With DFT-PBEsol, we obtain for B5N4P (space group I-4m2) a volume of 6.9 Å^3/atom. With HISS, we obtain for Au8Zn2Mg (space group C2/m) a volume of 16.9 Å^3/atom. Calculations on A15 V3Si (uniaxial strain ∥ [110]: -0.5%) with CHGNet 0.3.0 (machine-learned potential) yield a volume of 13.0 Å^3/atom. Experiment gives unstrained V3Si (Pm-3n) a volume of 13.24 Å³/atom (diffraction). Calculations on GdYAs2 (space group R-3m) with PET-OMat-S (machine-learned potential) yield a volume of 25.2 Å^3/atom.